| crystal | space group | case | theory | remark | result | experiment |
|---|---|---|---|---|---|---|
| ordered W0.5Mo0.5S2 | - | free-standing 2D crystal, +4% biaxial strain in its plane | DFT (PBEsol) | - | E_strain 46.12 meV/atom; mean in-plane 2D stress (positive = tensile) 6.145 N/m | - |
| Na3FeP2 | Ibam | - | DFT (PBE) | - | magnetization M 0.0 μB/atom | - |
| V2STe2 | P-6m2 | spins alternating (11-20) planes | DFT (PBEsol) | - | average DOS within approximately ±0.4 eV of the Fermi level 0.785 states/eV per atom; highest spin magnetic moment among all atomic sites 0.996 Bohr magnetons; ΔE with respect to the FM-initialized state 24.24 meV per V atom | - |
| TiSeTe | - | free-standing 2D crystal | rVV10 | - | average DOS within approximately ±0.2 eV of the Fermi level 0.462 states/eV per atom | - |
| ordered W0.5Mo0.5N | P63/mmc | - | rSCAN | - | atomic volume 10 Å3/atom | - |
| VZn3 | Pm-3m | - | DFT (PBEsol) | - | average DOS within approximately ±0.2 eV of the Fermi level 0.471 states/eV per atom; ⟨v_F⟩ 3.742 10⁵ m/s | - |
| SrFe2Bi2 | I4/mmm | - | rSCAN | - | average DOS within approximately ±0.2 eV of the Fermi level 0.405 states/eV per atom; spin polarization P close to the Fermi level -25.16 %; highest spin magnetic moment among all atomic sites 2.797 Bohr magnetons | - |
| CoAl (cobalt aluminide) | R-3m | -2% biaxial strain in the (0001) plane | DFT (PBEsol) | doubtful | magnetization M 0.2 μB/atom | - |
| α-quartz GeO2 | P3121 | - | DFT (PBEsol) | doubtful | avg. NN distance r_NN 1.769 angstrom | - |
| B1 lead selenide | - | - | DFT-LDA | - | atomic volume 27 Å3/atom | volume 28.71 Å³/atom (diffraction) |
| LiPtInGa | F-43m | - | DFT (PBEsol) | without LO-TO splitting | ω_max(Γ) 330 cm⁻¹ | - |
| CO2 | P3221 | - | DFT (PBE) | without LO-TO splitting | ω_max(Γ) 1145 cm⁻¹ | CO2 (alpha-CO2 (cubic), Pa-3): highest zone-centre phonon 2344 cm⁻¹ (film, 65 K, infrared transmission spectroscopy) |
| SnCO4 | I-4 | +2.4% biaxial strain in the (001) plane, other dimensions held | DFT (PBE) | - | avg. NN distance r_NN 1.506 angstrom; minimum first-shell distance around Sn 2.005 angstrom; longest center-to-vertex distance in the Sn coordination polyhedron 2.005 angstrom | - |
| CaAu2Si2 | I4/mmm | - | DFT (PBEsol) | without LO-TO splitting | ω_max(Γ) 449 cm⁻¹ | - |
| Ir2CoAl3 | C2/m | -2.4% uniaxial strain along [010] | DFT (PBEsol) | - | unit-cell parameter a 12.44 angstrom; b 4.059 angstrom; unit-cell parameter c 7.322 angstrom; theoretical density 11.45 g/cm3; avg. NN distance r_NN 2.511 angstrom; minimum first-shell distance around Al 2.497 angstrom | - |
| Mo2VSnS8 | P-6m2 | - | HSEsol | - | calculated VBM–CBM gap 0.0 eV | - |